1. AsIK₄ (I4₁/amd, tetragonal): r2SCAN enthalpy of formation -0.9 eV per atom
2. Cl₄F₆O₂ (P1̄, triclinic): diffusion Monte Carlo on cohesion (with LDA's fixed nodes, against r2SCAN+rVV10) DMC correction to the cohesive energy -0.35 eV per atom
3. I₁₀La₆Os (P1̄, triclinic): r2SCAN+rVV10 volume 42 Å^3/atom; vs experiment: volume 41.38 Å³/atom (293 K, diffraction)
4. AlO₈RbSe₂ (P3̄m1, trigonal): r2SCAN enthalpy of formation -1.4 eV per atom